First-principles data

Crystal; Space group; Case; Functional; Remark; Theoretical VBM–CBM gap [eV]; experimental value
CoNi3Pd2; P3m1, No. 156; -; HSE06; -; 0.00; -
AlB3N4; P-43m, No. 215; at 16 GPa; AM05; -; 3.46; -
YCuOTe; P4/nmm; -; CAM-B3LYP; -; 4.92; -
Mg5S4Te; I-4m2, No. 119; -1% biaxial strain in the (001) plane; LDA+SOC; -; 1.39; -
MoRu3; Pm-3m, No. 221; -; r2SCAN-L; -; 0.00; -
MnGa4; Im-3m, No. 229; +1% biaxial strain in the (111) plane; r²SCAN; -; 0.00; unstrained MnGa4 (Im-3m): band gap 0 eV (a metal, no gap)
ZrGeSb; P4/nmm; -1% uniaxial strain along [001]; LDA; -; 0.00; -
Ba2TlO3Br; P4/nmm, No. 129; -; r2SCAN+D3(BJ); -; 0.44; -
Pt2ZrS3Se3; P3m1, No. 156; at 2 GPa; optB88-vdW; -; 0.00; -
CaPdCuGa2; I-4m2, No. 119; -; LDA; doubtful: it relaxed to a cell whose proportions differ from the given one's by over 8%; 0.00; -
Tl2MnSnS4; I-42m, No. 121; -; LDA; -; 0.53; -
Ag2MnZrSe4; Fmm2, No. 42; -; r²SCAN; -; 1.71; -